Calculated properties

r2SCAN+rVV10 gives CaSb2F12 (space group P-1) a conduction-band effective mass of 0.88 m0.

DFT-r2SCAN predicts that Mg4Ag2Ga (space group R-3m) has a stiffness matrix element C11 of 91.3 GPa, a stiffness matrix element C12 of 44.8 GPa, a stiffness matrix element C13 of 31.8 GPa, a stiffness matrix element C33 of 82.7 GPa, a stiffness matrix element C44 of 19.2 GPa and a stiffness matrix element C14 of -12.6 GPa.

DFT-r2SCAN predicts that PdMoNb2 (space group P4/mmm) has a mean net atomic charge of Nb from Bader analysis of 0.83 e, a mean net atomic charge of Mo from Bader analysis of -0.52 e and a mean net atomic charge of Pd from Bader analysis of -1.15 e.

DFT-r2SCAN predicts that Co2P (space group Pnma) has a density of states at the Fermi level of 0.25 per eV per atom.

DFT-r2SCAN gives EuCoGeN (space group P4/nmm) a V/N of 15.1 Å3/atom.

r2SCAN+rVV10 gives Ga2MgSe4 (space group R-3m) a Ga quadrupolar coupling constant C_Q (absolute value) of 26.1 MHz and a highest zero-field quadrupole resonance frequency of the Ga nuclei of 13.1 MHz.

r2SCAN+U gives brannerite Ti2UO6 a magnetic moment per atom of 0.22 μB/atom.

DFT-r2SCAN gives TiHfSi2 (space group Pmc21) a formation energy per atom of -0.80 eV/atom.

DFT-r2SCAN predicts that Au3Ni2Hf3 (space group P-62m) has an ω_p of 3.81 eV, an RMS Fermi velocity of 3.87 ×10⁵ m/s, a ρλ of 14.5 ×10⁻¹⁶ Ω m², a smallest principal plasma frequency of 2.58 eV, a maximum plasma energy ħω_p of 5.50 eV and a ρ × λ (best axis) of 7.92 ×10⁻¹⁶ Ω m².

DFT-r2SCAN gives Zn4AuZr (space group P6/mmm) a CIELAB lightness of 77, a CIELAB a* of -1, a b* of 10 and a chroma C* of 10.

DFT-r2SCAN gives V4Cr2S9 (space group C2/c) a density of states at the Fermi level of 0.40 per eV per atom.

r2SCAN shifted to the HSE06 gap with spin–orbit coupling predicts that Mg2TeSe (space group R-3m) has a calculated blueshift of the absorption onset from the bandgap of 1.38 eV, a threshold energy for direct absorption of 10 per micrometer of 3.68 eV, an α_dir(589 nm) of 0.62 per μm and a maximum theoretical PV efficiency for a 0.5-micrometer-thick absorber (direct absorption only) of 5.6 %.

r2SCAN+rVV10 gives Ba5Se4Br (space group Immm) a Ba 5d PDOS at E_F (states/eV/Ba atom) of 0.47, a Se 4p PDOS at E_F (states/eV/Se atom) of 0.027 and a Br 4p PDOS at E_F (states/eV/Br atom) of 0.015.

r2SCAN+rVV10 predicts that NaAs4O6At (space group P6/mmm) has an electron mass m* in the basal (ab) plane of 0.39 m0 and an electron effective mass along c of 0.73 m0.

DFT-r2SCAN gives MnMo8Nb2 (space group C2/m) a formation energy per atom of 0.00 eV/atom.

DFT-r2SCAN gives ErSO5H (space group P21/c) a V/N of 10.8 Å3/atom. In experiments on it, the volume is 10.92 Å³/atom (90 K, diffraction).

r2SCAN+U gives TiNiTl2O6 (space group C2/m) a shortest Ti–O distance of 1.96 Å, a shortest Ni–O distance of 2.03 Å and a shortest Tl–O distance of 2.10 Å.

DFT-r2SCAN gives Na4Pu3HfS8 (space group R-3m) a magnetic moment on the plutonium atom of 4.88 μB and a magnetic moment on the hafnium atom of 0.11 μB.

DFT-r2SCAN predicts that PdMg2CaBa (space group P4/mmm) has a product of resistivity and electron mean free path along the least favourable axis of 23.2 ×10⁻¹⁶ Ω m² and a transport spin polarization of 6 %.

DFT-r2SCAN gives SnPtCeH2 (space group P63/mmc) an absolute local spin moment on Ce including SOC of 0.93 μB and a total spin moment M_spin with spin–orbit coupling (SOC) of 0.98 μB per formula unit.

DFT-r2SCAN gives Mg6In5Ga (space group C2/m) a number of electrons in occupied 4p states per Ga atom of 2.6 and a centre of gravity of the occupied Ga 4p states with respect to the Fermi energy of -2.73 eV.

DFT-r2SCAN gives CdAc3K4O8 (space group C2/m) a V/N of 19.1 Å3/atom.

DFT-r2SCAN gives Zn3CuPd12 (space group P4/mmm) an ω_p of 5.40 eV, an RMS Fermi velocity of 3.92 ×10⁵ m/s, a ρλ of 8.12 ×10⁻¹⁶ Ω m², a smallest principal plasma frequency of 5.24 eV, a maximum plasma energy ħω_p of 5.48 eV and a ρ × λ (best axis) of 7.97 ×10⁻¹⁶ Ω m².

DFT-r2SCAN predicts that LaCu9Ag2 (space group R-3m) has an unscreened free-electron (Drude) plasma energy of 4.27 eV, a lowest principal unscreened plasma frequency of 4.08 eV, a lowest plasmon frequency of 7.96 eV, a plasmonic FOM (−Re ε/Im ε) at 633 nm of 0.68, a solar absorptance at zero transmittance of 32 % and a light transmittance τ_v of a 10 nm layer of 31 %.